Simulation summary

[GGA-PBEsol] PdSnS (P2_13): density = 7.50 g/cm³
[r²SCAN] TlLaO2 (Fd-3m): density = 8.18 g/cm³, formation energy with respect to competing phases = 131 meV per atom, cohesive energy Ec = 5.34 eV/atom
[r2SCAN+rVV10] Li7NBr4 (Imm2): theoretical min. direct gap = 2.99 eV
[r²SCAN] La2LuTl (P4/mmm): volume per atom = 30.5 Å3/atom
[r²SCAN] FeRu3 (P6_3/mmc): density = 11.38 g/cm³, formation energy with respect to competing phases = 102 meV per atom, cohesive energy Ec = 5.79 eV/atom, density of states at the Fermi level = 0.71 per eV per atom
[optB86b-vdW] NaSbTe2 (R-3m): formation enthalpy = -0.46 eV/atom
[r2SCAN+rVV10] lead(II) iodide (P2_1/c): volume per atom = 39.8 Å3/atom; vs experimental value: PbI2 (R-3m): volume = 41.84 Å³/atom (diffraction)
[r²SCAN] Tl2Pd5Te2Se4 (C2/m): volume per atom = 22.7 Å3/atom